Crystal & Space group & Case & Functional & Remark & Result & expt. \\
\hline
antiperovskite Sc$_3$SnC(110) slab & - & - & PBEsol & - & work function φ 2.59 eV & - \\
Mn$_{13}$Fe$_2$(100) slab & P-1 & - & r²SCAN & - & surface energy γ 1.93 J/m^2 & - \\
claudetite II (As2O3) & P21/c & - & r2SCAN+U & - & bulk modulus K 15 GPa & bulk modulus 21 GPa (synchrotron powder diffraction in helium to 30 GPa) \\
MgCdSn$_2$As$_4$ & I-4 & - & r2SCAN+rVV10 & - & total magnetic moment per atom 0.00 μ_B/atom & - \\
Sc8FeCu2 & C2/m & - & revTPSS & - & density 4.21 g/cm^3; D(E$_F$) 0.53 per eV per atom & - \\
FeRh$_5$Ga$_4$(102) slab & P4/mmm & - & r2SCAN+rVV10 & - & work function φ 4.25 eV & - \\
ZrMnPt$_6$ & Fm-3m & - & r²SCAN & - & density 17.42 g/cm^3; cohesive energy 6.16 eV per atom & - \\
HfTa$_2$Te$_6$ & P-31m & - & vdW-DF-cx & - & density 9.01 g/cm^3; formation energy with respect to competing phases 50 meV atom⁻¹; D(E$_F$) 0.57 per eV per atom & - \\
HoP$_5$ & P2$_1$/m & - & HSE06 & 4f levels left out & computed direct band gap 1.35 eV; computed SOC-corrected band gap 0.67 eV & - \\
Pt$_2$Se & Pnma & - & r²SCAN & - & density 14.07 g/cm^3; formation energy with respect to competing phases 303 meV atom⁻¹; cohesive energy 4.61 eV per atom; D(E$_F$) 0.47 per eV per atom & - \\
CaPbTe2 & R-3m & - & r2SCAN+rVV10 & - & bulk modulus K 43 GPa & - \\
NiWO4 & P2/c & neutral O vacancy & r2SCAN+U & - & net moment change per monovacancy (ΔM$_{vac}$) 0.00 Bohr magnetons & - \\